Computed values

At the DFT (PBE) level, Cu2NF in P-4m2 (-2.4% (001) biaxial strain, out-of-plane dimension fixed) (remark: doubtful) shows a ΔE vs. the undeformed cell of 9.754 meV atom⁻¹.

At the DFT (PBE) level, Ni8GeSi3 in Pm (-2.4% uniaxial strain along [001]) shows an average DOS within approximately ±0.4 eV of the Fermi level of 0.413 states/eV per atom and a stress along the uniaxial loading direction (positive for tension) of -4.969 GPa.

According to SevenNet-l3i5 (machine-learned potential), HfZr3O8 in Pmm2 has a V/N of 22 Å³ per atom.

According to LAK, HfSnSi2O8 in P2 (remark: doubtful) has a hole effective mass (harmonic mean over directions) of 2.504 mₑ.

According to DFT (PBEsol), Hf2TiCN2 in Imm2 has a formation energy from the elements of -1.7 eV/atom.

According to DFT (PBEsol), HfZrNi2Al2 in Amm2 ((001)-plane biaxial strain: -1%) has a largest Zr–ligand distance in the first coordination shell of 2.987 Å and a lattice strain perpendicular to the (001) planes of 0.844 %.

According to DFT-LDA, TaCrC2 in R-3m has a net magnetization of 0.2 μ_B/atom.

At the MACE-MPA-0 (machine-learned potential) level, Al4PN3 in Cm shows a formation energy from the elements of -1.0 eV/atom.

At the DFT (r2SCAN) level, scheelite-type ThGeO4 ((001)-plane biaxial strain: +0.75%) shows a ΔE vs. the undeformed cell of 1.389 meV atom⁻¹ and a half-trace of the in-plane stress tensor (compression negative) of 2.318 GPa.

According to SevenNet-0 (machine-learned potential), rhombohedral KNbO3 (at a pressure of 4 GPa) (remark: without LO-TO splitting) has a maximum zone-center phonon frequency (no LO-TO splitting) of 565 1/cm. In experiments on KNbO3 (R3m) at ambient pressure, the highest zone-centre phonon is 600 cm⁻¹ (A1(TO) frequency).

At the SevenNet-0 (machine-learned potential) level, Hf2Ti2MoN5 in R3m shows an arithmetic mean of the Voigt and Reuss shear moduli of 78.32 GPa, a polycrystalline Young's modulus (Hill) of 212.3 GPa, a single-crystal elastic constant C11 of 321.3 GPa, a single-crystal elastic constant C12 of 172.1 GPa, a single-crystal elastic constant C13 of 221.1 GPa and a single-crystal elastic constant C33 of 354.4 GPa.

At the DFT-LDA level, CoZn3O4 in Pm (remark: doubtful) shows an average DOS within approximately ±0.4 eV of the Fermi level of 0.354 states/eV per atom.

At the PET-MAD-S 1.6 (machine-learned potential) level, GeSi3O8 in C2/m shows a V/N of 8 Å³ per atom.

At the DFT (PBEsol) level, SiO2 in Fddd (remark: without LO-TO splitting) shows a maximum zone-center phonon frequency (no LO-TO splitting) of 1242 1/cm. Experimentally, SiO2 (P42/mnm) has a highest zone-centre phonon of 966.2 cm⁻¹ (Raman).

According to B3LYP, NaMnO2 in P-1 has a largest local spin magnetic moment μ_spin of 3.646 μ_B. In the lab, it shows an ordered moment of 2.92 μB (for Mn, neutron powder diffraction).

According to rev-vdW-DF2, Pb2BiTaO6 in Pmm2 (at a pressure of 1.5 GPa) has a V/N of 17 Å³ per atom.

According to MACE-MPA-0 (machine-learned potential), BaCoPdAs2 in I-4m2 (remark: not the ground state) has a single-crystal elastic constant C44 of 27.50 GPa.

According to DFT-LDA, Ba2Hf2Se3Te3 in P-6m2 (at a pressure of 2 GPa) has an average DOS within approximately ±0.2 eV of the Fermi level of 0.319 states/eV per atom.

According to DFT (PBE), bcc Ru has a V/N of 14 Å³ per atom. In experiments on Ru (P63/mmc), the volume is 13.55 Å³/atom (diffraction).

At the LDA (VWN)+U level, Li2CoCl4 in Cmmm (uniaxial strain ε = +1.5% along [010]) shows a net magnetization of 0.4 μ_B/atom. When unstrained Li2CoCl4 (Cmmm) is measured, the saturation moment per atom is 0.34 μB (powder, in a saturating field, 2.5 K, SQUID magnetisation at 70 kOe).

At the DFT (PBEsol) level, Ga4Al2P3N3 in Pm shows a min. optical phonon freq. at Γ (imag. as negative) of 59.83 1/cm.

According to PBE0@PBE, Na4SnO3 in Cc ((100)-plane biaxial strain: -1.6%) has a theoretical band gap Eg of 3.4 eV.

At the PET-OMAD-S (machine-learned potential) level, Li2MgI4 in P-42m (remark: without LO-TO splitting) shows a maximum zone-center phonon frequency (no LO-TO splitting) of 305 1/cm.

At the PET-OMAD-S (machine-learned potential) level, a 2D slab of ZrMoSe4 (uniaxially strained in-plane by +1%, normal to a shortest lattice vector) shows a ΔE vs. the undeformed cell of 0.652 meV atom⁻¹ and an in-plane uniaxial stress (+ tensile, − compressive) of 0.608 N/m.